First-principles data

PbMgSeTe (P3m1), at 3 GPa | GGA-PBEsol | unit-cell edge length a: 4.158 angstrom | c-axis lattice parameter: 8.409 angstrom | ρ: 5.779 g/cm3 | ⟨dNN⟩: 2.696 angstrom | minimum distance from Pb to its nearest neighbors: 2.964 angstrom | distance from lead to the furthest atom in its first coordination sphere: 3.146 angstrom
tetragonal CoAgAl (I4mm), ε_[001] = -0.8%, uniaxial | GGA-PBE | unit-cell edge length a: 2.931 angstrom | c-axis lattice parameter: 9.754 angstrom | ρ: 7.682 g/cm3 | ⟨dNN⟩: 2.517 angstrom | minimum distance from Al to its nearest neighbors: 2.397 angstrom | distance from aluminum to the furthest atom in its first coordination sphere: 2.397 angstrom
K2GaBO4 (F-43m), at 5 GPa | r²SCAN | unit-cell edge length a: 7.453 angstrom | ρ: 3.573 g/cm3 | ⟨dNN⟩: 1.904 angstrom | minimum distance from O to its nearest neighbors: 1.453 angstrom | distance from oxygen to the furthest atom in its first coordination sphere: 1.453 angstrom | volumetric strain: -3.685 %
rhombohedral ordered Sn₀.₁₂₅Si₀.₈₇₅C (R3m) | GGA-PBEsol | unit-cell edge length a: 3.142 angstrom | c-axis lattice parameter: 61.82 angstrom | ρ: 3.879 g/cm3 | ⟨dNN⟩: 1.893 angstrom | minimum distance from Si to its nearest neighbors: 1.840 angstrom | distance from silicon to the furthest atom in its first coordination sphere: 1.917 angstrom
hexagonal TaPbSe₂ (P-6m2), at 2 GPa | GGA-PBEsol | unit-cell edge length a: 3.390 angstrom | c-axis lattice parameter: 9.284 angstrom | ρ: 9.814 g/cm3 | ⟨dNN⟩: 2.671 angstrom | minimum distance from Pb to its nearest neighbors: 2.977 angstrom | distance from lead to the furthest atom in its first coordination sphere: 2.977 angstrom [experiment: TaPbSe2 (P-6m2) at ambient pressure: a = 3.447, c = 9.353 Å (295 K, powder X-ray diffraction)]
orthorhombic MgCdSn₂Se₄ (Cmmm), ε_[001] = +1.6%, uniaxial | GGA-PBE | unit-cell edge length a: 8.221 angstrom | unit cell dimension b: 11.70 angstrom | c-axis lattice parameter: 4.212 angstrom | ρ: 5.657 g/cm3 | ⟨dNN⟩: 2.896 angstrom | minimum distance from Mg to its nearest neighbors: 2.842 angstrom
tetragonal Ba₂SrTi₃O₉ (P4/mmm) | GGA-PBEsol | unit-cell edge length a: 3.956 angstrom | c-axis lattice parameter: 11.86 angstrom | ρ: 5.814 g/cm3 | ⟨dNN⟩: 2.130 angstrom
hexagonal GeSb4Te7 (P-3m1), +2% biaxial strain in the (0001) plane | rev-vdW-DF2 | unit-cell edge length a: 4.396 angstrom | c-axis lattice parameter: 23.09 angstrom | ρ: 6.242 g/cm3 | ⟨dNN⟩: 3.056 angstrom | minimum distance from Sb to its nearest neighbors: 3.046 angstrom | distance from antimony to the furthest atom in its first coordination sphere: 3.213 angstrom [experiment: unstrained GeSb4Te7 (P-3m1): a = 4.27, c = 23.84 Å (powder, X-ray diffraction); unstrained GeSb4Te7 (trigonal, P-3m1): density 6.503 g/cm³ (calculated from lattice parameters)]
rock-salt SnTe (Fm-3m), at 3 GPa | r²SCAN | unit-cell edge length a: 6.245 angstrom | ρ: 6.718 g/cm3 | ⟨dNN⟩: 3.122 angstrom | minimum distance from Sn to its nearest neighbors: 3.122 angstrom | distance from tin to the furthest atom in its first coordination sphere: 3.122 angstrom | volumetric strain: -5.821 % [experiment: SnTe (Fm-3m) at ambient pressure: density 6.45 g/cm³ (298 K); SnTe (rock salt, Fm-3m) at ambient pressure: a = 6.3 Å]
diamond (C), at 2 GPa | GGA-PBEsol | unit-cell edge length a: 3.553 angstrom | ρ: 3.556 g/cm3 | ⟨dNN⟩: 1.539 angstrom | minimum distance from C to its nearest neighbors: 1.539 angstrom | distance from carbon to the furthest atom in its first coordination sphere: 1.539 angstrom | volumetric strain: -0.441 % [experiment: C (cubic, Fd-3m) at ambient pressure: density 3.51 g/cm³; C (diamond, Fd-3m): a = 3.567 Å (298 K, recovered after high-pressure laser heating, powder XRD)]
orthorhombic PdNiSi₂ (Pmm2) | GGA-PBEsol | unit-cell edge length a: 3.161 angstrom | unit cell dimension b: 3.299 angstrom | c-axis lattice parameter: 14.61 angstrom | ρ: 7.235 g/cm3 | ⟨dNN⟩: 2.343 angstrom | minimum distance from Pd to its nearest neighbors: 2.404 angstrom
orthorhombic LaCo₁₀Ga₃ (Fmm2) | GGA-PBE | unit-cell edge length a: 11.27 angstrom | unit cell dimension b: 11.36 angstrom | c-axis lattice parameter: 11.63 angstrom